| formula | space group | case | functional | cell volume per atom [Å³ per atom] | expt. |
|---|---|---|---|---|---|
| InGaS2 | P21/m, No. 11 | ε_biax = +1.6% in the (010) plane | r2SCAN | 29.1 | - |
| LT-ZrMo2O8 | - | ε_biax = +0.8% in the (001) plane | MACE-MPA-0 (machine-learned potential) | 20.4 | unstrained ZrMo2O8 (Pmn21): volume 17.87 Å³/atom (diffraction) |
| Fe3GaAl2 | P4/mmm, No. 123 | ε_biax = -1.2% in the (001) plane | PET-OMat-S (machine-learned potential) | 11.9 | - |
| NaAlAsH | P63mc, No. 186 | at 9 gigapascals | PBEsol | 15.4 | - |
| TiRh7 | Fm-3m, No. 225 | - | HSEsol | 13.3 | - |
| SrAuAs | Cmcm, No. 63 | - | PET-OMat-S (machine-learned potential) | 26.9 | - |
| AlPtNiZn | I-4m2 | - | PBEsol | 12.9 | - |
| W3Mo5 | P4mm, No. 99 | - | PET-MAD-S 1.6 (machine-learned potential) | 15.9 | - |
| MgCd2Be2Te5 | I-4m2 | - | r2SCAN | 29.5 | - |
| Y2ZnAl | P4/mmm, No. 123 | - | HSE06 | 23.2 | - |
| YRu2GeSi | I4mm | +3% biaxial strain in the (001) plane | rMS-RPBEl | 17.7 | - |
| MgScGa6 | P4/mmm, No. 123 | - | r2SCAN | 17.3 | - |
| LuScAs2O8 | I-4m2, No. 119 | - | MACE-MPA-0 (machine-learned potential) | 12.5 | - |
| SrLaSi2 | Cmcm, No. 63 | - | HSE06 | 26.9 | - |
| Zr3PdPt2Zn3In3 | Imm2 | - | PBEsol | 17.5 | - |
| LiCa4Ga3N6 | Im-3m, No. 229 | - | r2SCAN | 16.0 | - |
| CsY2TlTe4 | P-6m2, No. 187 | - | rVV10+SOC | 37.3 | - |
| TaCo2Al | Fm-3m, No. 225 | - | SevenNet-0 (machine-learned potential) | 13.2 | - |
| BaCO3 | R3m, No. 160 | ε_biax = -0.5% in the (0001) plane | HSEsol | 14.6 | unstrained BaCO3 (Pnma): volume 15.23 Å³/atom (diffraction) |
| VPtAl | F-43m, No. 216 | - | PET-MAD-S 1.6 (machine-learned potential) | 16.9 | - |
| LaAg2Al3 | P6/mmm, No. 191 | - | PBEsol | 19.4 | - |
| Ti2C | Cmcm, No. 63 | - | PBEsol | 12.8 | - |
| Ca2RhAgGa | Imm2, No. 44 | - | GAM | 23.9 | - |
| MoPt | Pmma, No. 51 | -0.5% strain applied along the [001] axis | LAK | 15.6 | - |